Computed values

In the lab, unstrained TeO2 (Pbca) shows an optical gap of 3.7 eV (optical absorption). Calculations on beta-TeO2 [Pbca] (+0.8% uniaxial strain along [001]) with EV93 yield a calculated minimum direct band gap of 2.641 eV.
Calculations on Zr₃Nb₃Ir₂ [Pmm2] with r²SCAN-L yield a density of electronic states g(E) within roughly 0.2 eV on either side of the Fermi level of 0.869 states/eV per atom.
Calculations on BaScSiF [P4/nmm] with SCAN+rVV10 yield an E_f of -1.94 eV per atom.
Calculations on KBaBi [P6̄2m] with MN12-SX yield an electron effective mass of 0.16 m_0.
With r2SCAN, we obtain for Cu₂Tl₂SiGeSe₈ [C2] a mean atomic volume of 26.2 Å^3/atom.
Calculations on C₈H₂₂N₂O₂₀ [P1̄] (at 3 GPa) with rVV10 (remark: doubtful) yield an electron effective mass of 7.42 m_0.
Calculations on YScO₄ [Cm] (+0.5% biaxial strain in the (001) plane) with rSCAN yield a harmonic mean of the directional hole effective masses of 1.895 m_0.
With TPSS, we obtain for Cr₆SnSi [P3̄] a density of electronic states g(E) within roughly 0.4 eV on either side of the Fermi level of 0.832 states/eV per atom.
With PBEsol, we obtain for Pd₃Co₂ [Cmmm] (spins parallel) a total magnetic moment per atom of 0.94 μ_B/atom.
With r²SCAN+SOC, we obtain for LuAg₂ [P6/mmm] a mean atomic volume of 20.8 Å^3/atom.
With r2SCAN, we obtain for In₃Ga₄BSb₈ [P3m1] (+2.4% uniaxial strain along [11-20], other dimensions held) an average nearest-neighbour interatomic distance of 2.650 Å, a minimum distance from Sb to its nearest neighbors of 2.324 Å and a longest Sb–X distance (X = first-shell neighbor) of 2.843 Å.
With PBEsol, we obtain for CuHf [Pm-3m] a calculated density of 12.36 g/cm3, an average nearest-neighbour interatomic distance of 2.764 Å, an a-axis length of 3.192 Å and a ⟨dNN⟩ (Hf site, 8-fold coordination) of 2.764 Å.
With r²SCAN+D3(BJ)-ATM, we obtain for C5H4N2O2 [P21/m] an E_f of -0.33 eV per atom.
Experiment gives CaSi2 (P-3m1) a volume of 22.25 Å³/atom (diffraction). With PBEsol, we obtain for 3R-CaSi2 [R-3m] a mean atomic volume of 21.9 Å^3/atom.
Calculations on RuCo₂NiAl₄ [P4/mmm] (+1.2% biaxial strain in the (100) plane) with HSE06 yield a density of electronic states g(E) within roughly 0.2 eV on either side of the Fermi level of 0.218 states/eV per atom, a spin polarisation in the vicinity of the Fermi level of 10.56 % and a maximum spin magnetic moment on a single atom of 1.297 μB.
Calculations on Fr2NiH4 [I4/mmm] (at 4.5 GPa) with HSE06 yield a calculated minimum direct band gap of 2.903 eV and a median optical transition energy of 9.527 eV.
With rev-vdW-DF2, we obtain for Ga₅B₂N₅P₂ [R3m] a mean atomic volume of 11.4 Å^3/atom.
Calculations on Gd₂CuO₄ (gadolinium copper oxide) [I4/mmm] (at 2 GPa) with HSE06 yield a maximum spin magnetic moment on a single atom of 6.840 μB.
With r2SCAN, we obtain for Ba₂SrSn₃O₉ [Cmmm] (remark: doubtful: it includes the strain energy of another functional's geometry) an E_f of -2.49 eV per atom.
With rev-vdW-DF2, we obtain for PdPtGe₂S₆ [Cm] an E_f of -0.44 eV per atom.
Calculations on YbZnSbF [P4/nmm] (on the lattice of EuZnSbF) with PBEsol yield an absorption edge at α = 10 μm⁻¹ of 1.916 eV, a reflectance (589 nm) of 45.22 %, an optical constant n at 589 nm of 4.886, a k (589 nm) of 1.014, an optical constant n at 193 nm of 0.641 and a k (193 nm) of 1.770.
With HSE06, we obtain for MgScAg₂ [P4/mmm] an E_f of -0.26 eV per atom.
Calculations on Ni₅Si [P6̄2m] (on the lattice of Cu5Si) with PBEsol yield a density of electronic states g(E) within roughly 0.2 eV on either side of the Fermi level of 1.481 states/eV per atom.
Calculations on Hf₂AuAg [Pmma] with PBEsol yield a mean atomic volume of 18.7 Å^3/atom.